Q: What does r²SCAN+rVV10 give for ThCu2Ba2S5 in C2/m?
A: The volume per atom is 23.6 Å^3/atom.
Experiment gives it a volume of 23.49 Å³/atom (100 K, diffraction).

Q: What does r2SCAN give for PtPdBaSb2 in I4/mmm?
A: The volume per atom is 24.7 Å^3/atom.

Q: What does r2SCAN give for Zr3InN in Pm-3m?
A: The volume per atom is 18.3 Å^3/atom.

Task: estimate the r2SCAN result for Co6Fe5Si in Immm.
Answer: volume per atom 11.3 Å^3/atom

Task: estimate the r2SCAN result for BaPt2SnBi in P21/m.
Answer: volume per atom 25.3 Å^3/atom

Q: What does r2SCAN give for Sn5Te6 in R-3m?
A: The volume per atom is 32.7 Å^3/atom.

Task: estimate the r²SCAN+rVV10 result for SbAs2S4 in P1.
Answer: volume per atom 25.2 Å^3/atom

Q: What does r2SCAN give for In2CdGeN4 in I-42m?
A: The volume per atom is 14.3 Å^3/atom.

Q: What does r2SCAN give for Fe3Ir5 in Cmmm?
A: The volume per atom is 13.6 Å^3/atom.

Q: What does r2SCAN give for CuRhSnS4 in Imma?
A: The volume per atom is 18.7 Å^3/atom.

Q: What does vdW-DF-cx give for Zr3Te2 in I4/mmm?
A: The volume per atom is 24.5 Å^3/atom.

Q: What does r2SCAN give for Zn5Te4Se in R3m?
A: The volume per atom is 27.4 Å^3/atom.

Q: What does r²SCAN+U give for CoNiLiF6 in P42nm?
A: The volume per atom is 10.6 Å^3/atom.

Task: estimate the r2SCAN result for Ti3ON in R3c.
Answer: volume per atom 11.1 Å^3/atom

Task: estimate the r2SCAN result for BiNbTi2 in P4/mmm.
Answer: volume per atom 18.9 Å^3/atom

Task: estimate the r2SCAN result for Ni2VP3 in Pnma.
Answer: volume per atom 12.6 Å^3/atom

Q: What does r2SCAN give for NbMo6 in R-3m?
A: The volume per atom is 15.9 Å^3/atom.

Task: estimate the r2SCAN result for TlSc3B in Pm-3m.
Answer: volume per atom 20.4 Å^3/atom
In experiments on TlSc3B (Pm-3m), the volume is 18.47 Å³/atom (diffraction).

Task: estimate the r2SCAN result for Al3Hf5C in P63/mcm.
Answer: volume per atom 18.0 Å^3/atom

Q: What does r²SCAN+rVV10 give for InY3O6 in Ia-3?
A: The volume per atom is 14.4 Å^3/atom.

Q: What does HSE06 give for Zn2HgTe3 in Cc?
A: The volume per atom is 30.9 Å^3/atom.

Task: estimate the r²SCAN+rVV10 result for InCd2AgSe4 in I-42m.
Answer: volume per atom 28.0 Å^3/atom

Q: What does HSE06 give for InLaSrO4 in Pca21?
A: The volume per atom is 15.6 Å^3/atom.

Q: What does HSE06 give for InZn2SbO6 in R3?
A: The volume per atom is 11.3 Å^3/atom.